- PdHgIn₄ (space group Imma): BEEF-vdW computed energy gap 0.0 eV
- KCu2AsO4 (space group I222): rMS-RPBEl (remark: doubtful: it relaxed to a cell whose proportions differ from the given one's by over 8%) computed energy gap 0.8 eV
- Ca₃Bi₃As₂PS₃ (space group Cm): ωB97X computed energy gap 5.3 eV
- InGaAl₂N₄ (space group C2/m): HSE06 computed energy gap 3.4 eV
- NbTa (space group Cmmm), on the lattice of NbMo: mBEEF computed energy gap 0.0 eV
- LaY3Ag2 (space group P4/mmm), +3.6% uniaxial strain along [110], other dimensions held: r2SCAN computed energy gap 0.0 eV
- Sr2UCdO6 (space group Fm-3m): M06-HF computed energy gap 11.4 eV
- BaSiN2 (space group I-42d): HSE12 computed energy gap 3.7 eV [experimental value: BaSiN2 (Cmce): band gap 4.1 eV (powder, diffuse reflectance)]